MACE-MPA-0 (machine-learned potential) run on tetragonal CHfN₂Ti₂ (I4mm) finished: elastic constant C44 = 163.0 GPa, Poisson's ratio (Hill average) = 0.235, longitudinal speed of sound in a polycrystal = 7.923 km/s, transverse speed of sound in a polycrystal = 4.665 km/s, elastic Debye temperature = 700.9 K
GFN1-xTB (tight binding) run on α-N₄Si₃, +2.4% uniaxial strain along [11-20], other dimensions held (remark: doubtful) finished: hole mass (harmonic mean over directions) = 2.361 m_e
PBE+D3 run on trigonal CGe₂Si₉ (P3m1), +0.8% biaxial strain in the (0001) plane finished: density of states within about 0.4 eV of the Fermi level = 0.078 states/eV per atom, energy relative to the unstrained cell = 1.602 meV/atom, mean in-plane stress, positive in tension = 1.635 GPa
PET-MAD-S 1.6 (machine-learned potential) run on trigonal Ga₂InSb₃ (P3m1) finished: bulk modulus = 45 GPa
DFT (LDA) run on cubic C₄TaZr₃ (Pm3̄m) finished: density of states within about 0.2 eV of the Fermi level = 0.216 states/eV per atom
DFT-PBE run on trigonal AlGaN₂ (P3m1), +4.5% biaxial strain in the (0001) plane, other dimensions held finished: hole mass (harmonic mean over directions) = 0.546 m_e
DFT-PBEsol run on GaInSe₂, ultrathin sheet, -0.75% biaxial strain in its plane (remark: without LO-TO splitting) finished: highest zone-center phonon frequency = 276 cm-1
DFT-PBE run on monoclinic MoN₂O₂Ti (C2/m), +0.5% biaxial strain in the (010) plane finished: hole mass (harmonic mean over directions) = 1.935 m_e, energy relative to the unstrained cell = 0.648 meV/atom, mean in-plane stress, positive in tension = 1.628 GPa
SCAN run on SnSiC2 (P3m1) finished: density of states within about 0.4 eV of the Fermi level = 0.149 states/eV per atom
DFT-PBEsol run on tetragonal Ag₂CMg₂S (P4mm) finished: mean electron effective mass = 0.12 m_e
rev-vdW-DF2 run on monoclinic Mo₃Se₂SnTe₆ (Cm) finished: volume = 25.9 Å³/atom
BLYP run on orthorhombic CoMnSc (Imma) (remark: not the ground state) finished: density of states within about 0.2 eV of the Fermi level = 0.908 states/eV per atom, spin polarisation near the Fermi level = 4.40 %, largest spin moment on one atom = 0.900 μB
DFT-PBEsol run on cubic AsCo₂Zn (Fm3̄m) finished: volume = 11.6 Å³/atom
SevenNet-0 (machine-learned potential) run on trigonal CrN₃Ti₂ (P3̄m1), +1.5% uniaxial strain along [0001] finished: volume = 9.6 Å³/atom
DFT-PBEsol run on L12 LaPd₃ (remark: doubtful) finished: density of states within about 0.2 eV of the Fermi level = 0.240 states/eV per atom, mean Fermi velocity = 7.320 10⁵ m/s
DFT (LDA) run on rhombohedral C₅Hf₃Nb₂ (R3̄m), +1.6% biaxial strain in the (0001) plane finished: lattice constant a = 3.246 Å, lattice constant c = 38.73 Å, density = 11.01 g/cm³, mean distance to the nearest neighbour = 2.269 Å, shortest distance from Nb to its first shell of neighbours = 2.241 Å, longest distance from Nb to its first shell of neighbours = 2.261 Å
DFT-PBEsol run on Heusler Co₂GeMn finished: volume = 11.3 Å³/atom
DFT-PBEsol run on rhombohedral C₅Hf₂Si₃ (R3m) finished: density = 6.469 g/cm³, mean distance to the nearest neighbour = 1.819 Å, lattice constant a = 3.218 Å, lattice constant c = 43.05 Å, mean distance from the Hf site to its first shell of neighbours = 2.121 Å
WC run on orthorhombic BeCd₂HgTe₄ (Pmm2) finished: formation energy = -0.29 eV/atom
DFT (r2SCAN) run on trigonal GaN₃ScY (P3m1) (remark: doubtful: it includes the strain energy of another functional's geometry) finished: formation energy = -1.37 eV/atom
DFT-PBE run on zircon-type BO₄Ta finished: formation energy = -2.69 eV/atom
vdW-DF-cx run on orthorhombic N₂NbTi (Pmm2) finished: volume = 10.2 Å³/atom
DFT-PBE run on rhombohedral AlIn₃O₈Zn₂ (R3̄m) (remark: doubtful: it includes the strain energy of another functional's geometry) finished: formation energy = -1.68 eV/atom
DFT (r2SCAN) run on MoReS₄, ultrathin sheet finished: density of states within about 0.2 eV of the Fermi level = 0.457 states/eV per atom
DFT-PBE run on monoclinic Al₃As₂O₁₂P (C2), +1.6% uniaxial strain along [001] finished: volume = 14.4 Å³/atom
DFT (LDA) run on orthorhombic RhRu₇ (Amm2) finished: density of states within about 0.2 eV of the Fermi level = 0.832 states/eV per atom
DFT-PBEsol run on orthorhombic AuPdSn₈ (C222), -0.8% uniaxial strain along [010] finished: uniaxial stress, positive in tension = -0.440 GPa
RPBE run on trigonal Ge₂S₅Se₅Sn₃ (P3m1) (remark: doubtful: the gap is so narrow that the bands may be inverted) finished: mean electron effective mass = 0.49 m_e
DFT (r2SCAN) run on orthorhombic NbO₈Zr₃ (Pmmm) finished: density = 6.325 g/cm³, mean distance to the nearest neighbour = 2.180 Å, lattice constant a = 3.585 Å, lattice constant b = 5.050 Å, lattice constant c = 7.172 Å, mean distance from the Nb site to its 8 nearest neighbours = 2.170 Å
HSE06@PBE run on stishovite (SiO2) (P42/mnm), -2.4% uniaxial strain along [110] finished: computed band gap = 7.72 eV; vs measured: unstrained SiO2 (P42/mnm): optical gap = 8.75 eV (single crystal, 290 K, optical absorption threshold)
DFT (LDA) run on hexagonal As₃Ba₅H (P6₃/mcm), on the lattice of Sr5As3H (remark: doubtful) finished: mean electron effective mass = 0.21 m_e
MACE-MPA-0 (machine-learned potential) run on tetragonal KLaO₆Sn₂ (I4̄2m), -1.5% biaxial strain in the (001) plane finished: volume = 13.4 Å³/atom